* Sr2La2MgTi3O12 in P1: HSE06 atomic volume 12.0 Å3/atom
* Sr2AgCoN2 in Pmmm, #47: r²SCAN atomic volume 18.3 Å3/atom
* Sc6NiTe2 in P-62m, #189: r²SCAN atomic volume 21.7 Å3/atom
* Sc2TaC2 in C2/c: r²SCAN atomic volume 14.6 Å3/atom
* InGaAsP in I2_12_12_1, #24: r2SCAN+rVV10 atomic volume 23.8 Å3/atom
* SmThN2 in R-3m: r²SCAN atomic volume 16.8 Å3/atom
* La4PtIn12 in Im-3m: r²SCAN atomic volume 26.0 Å3/atom
* KInW2O8 in P-3m1: r²SCAN atomic volume 17.8 Å3/atom [experiment: KInW2O8 (P-3c1): volume 17.56 Å³/atom (diffraction)]